Calculated properties

- AuNbF6 in Fm-3m: SCAN+rVV10 V/N 21 Å³/atom
- TlPtTiLi in F4̄3m: HSEsol calculated bandgap energy 1.2 eV
- Hf₂GeS₄Se₂ in Cm: rVV10 (remark: without LO-TO splitting) highest-frequency Γ mode without LO–TO splitting 340 1/cm
- ordered ZrNbAl₀.₅Ga₀.₅ in Cmcm: DFT-HSE06 B_0 135 GPa
- LaAcCs₂S₃O in Pm: DFT-r2SCAN D_calc 4.845 g/cm3, mean nearest-neighbor separation 2.883 Å, lattice constant a 7.371 Å, b 4.212 Å, cell parameter along the c axis 8.521 Å, angle β between the conventional lattice vectors a and c 105.4 deg
- RhZnF₆ in R3̄: SevenNet-0 (machine-learned potential) V/N 13 Å³/atom
- Ti₄C₃ in Cmmm: DFT-r2SCAN formation enthalpy -1.0 eV atom⁻¹
- ordered In₀.₅Ga₀.₅P in P3m1, at 1 gigapascals: DFT-r2SCAN lattice constant a 3.982 Å, cell parameter along the c axis 6.596 Å, D_calc 4.519 g/cm3, mean nearest-neighbor separation 2.403 Å, d_min(Ga–first shell) 2.352 Å, maximum distance from Ga to its first-shell neighbors 2.415 Å
- ordered Cd₀.₂₅Hg₀.₂₅Zn₀.₅S in P4̄2m, sheared by +1.8% between the [110] and [001] axes: PET-OMAD-S (machine-learned potential) energy difference ΔE with respect to the unstrained lattice 0.769 meV per atom, shear stress 0.616 GPa
- infinite-layer SrCuO2 in P4/mmm, -1.6% biaxial strain in the (001) plane: DFT (LDA) minimum optical phonon frequency ω_min at the Γ point (imaginary modes negative) 158.4 1/cm
- zinc indate in Imma: HSEsol calculated min. direct gap 1.966 eV
- WLiRbO₄ in I4̄: DFT-PBEsol ε_s 6
- ordered Sr₀.₅Ca₀.₅Mn₂Ge₂ in Cmmm: PBEsol+SOC magnetization M 1.3 μB per atom
- Pb₃SnCaS₅ in Imm2: r²SCAN+rVV10 V/N 25 Å³/atom
- Ti3Pt2Al in P4/mmm: DFT-r2SCAN V/N 16 Å³/atom
- GaIn4As5 in Cm: DFT-r2SCAN calculated bandgap energy 0.2 eV; vs experiment: In0.8Ga0.2As (alloy, zinc blende, F-43m): band gap 0.55 eV (film, 77 K, photoluminescence)